Experiment gives undoped SrTiO3 (Pm-3m) a band gap of 3.24 eV (powder, diffuse reflectance). DFT-r2SCAN gives Re substituting for Sr in cubic SrTiO3 [Pm-3m] (1 in 8) (remark: doubtful: the cell's symmetry or starting geometry may have kept it from a lower structure) a calculated widest DOS gap near the Fermi level EF of 1.254 eV and a calculated energy gap between occupied and unoccupied states of 1.254 eV. DFT-HSE06 predicts that P_Si (site 1 of 3) in Ge7Si3 [No. 8] (1 of 9 replaced) has a calculated widest DOS gap near the Fermi level EF of 0.890 eV and a calculated energy gap between occupied and unoccupied states of 0.000 eV. mBEEF gives Mg7BeC16 [No. 8] (closely spaced dopants) a calculated widest DOS gap near the Fermi level EF of 3.065 eV and a calculated energy gap between occupied and unoccupied states of 3.065 eV. DFT-HSE06 gives In4GaAlAs6 [C222] a calculated widest DOS gap near the Fermi level EF of 0.831 eV and a calculated energy gap between occupied and unoccupied states of 0.831 eV. DFT-r2SCAN predicts that a neutral P vacancy (site 3 of 5) in In2Al3P5 [Cm] (30-atom cell) has a calculated widest DOS gap near the Fermi level EF of 0.759 eV and a calculated energy gap between occupied and unoccupied states of 0.214 eV. DD-RSH-CAM gives Ta_Nb in RbB2NbO6 [No. 31] (1 of 4 replaced) a calculated widest DOS gap near the Fermi level EF of 6.641 eV and a calculated energy gap between occupied and unoccupied states of 6.641 eV. DFT-HSE06 gives neutral V_K (site 1 of 2) in K2NaInI4 [No. 10] (supercell size: 32 atoms) a calculated widest DOS gap near the Fermi level EF of 2.279 eV, a calculated energy gap between occupied and unoccupied states of 0.729 eV, a net spin magnetization integrated over the cell of 1 μB and a maximum site-projected spin moment of 0.360 μB. Experimentally, undoped GeS2 (amorphous) has an optical gap of 3.15 eV. DD-r2SCANH predicts that Bi_Ge (site 1 of 2) in GeS2 (germanium disulphide) [No. 43] (1 of 12 replaced) has a calculated widest DOS gap near the Fermi level EF of 1.817 eV, a calculated energy gap between occupied and unoccupied states of 1.735 eV, a net spin magnetization integrated over the cell of 1 μB and a maximum site-projected spin moment of 0.261 μB. DFT-HSE06 gives neutral V_Br (14-fold site) in Cs3Li2Br5 [No. 44] (supercell size: 30 atoms) a calculated widest DOS gap near the Fermi level EF of 4.150 eV, a calculated energy gap between occupied and unoccupied states of 0.167 eV, a net spin magnetization integrated over the cell of 1 μB and a maximum site-projected spin moment of 0.045 μB. Experimentally, BaZrO3 (cubic perovskite, Pm-3m) has a band gap of 5.3 eV. DFT-PBEsol gives BaZrO3 (barium zirconium oxide) [No. 167] a calculated widest DOS gap near the Fermi level EF of 3.281 eV and a calculated energy gap between occupied and unoccupied states of 3.281 eV. HSEsol predicts that ScCu4Ga3O8 [P2/m] has a calculated widest DOS gap near the Fermi level EF of 2.519 eV and a calculated energy gap between occupied and unoccupied states of 2.519 eV. DFT (LDA) predicts that Se_S (next to 3 Bi) in Ge2Bi2S2Te3 [No. 160] (1 of 8 replaced) has a calculated widest DOS gap near the Fermi level EF of 0.373 eV and a calculated energy gap between occupied and unoccupied states of 0.373 eV.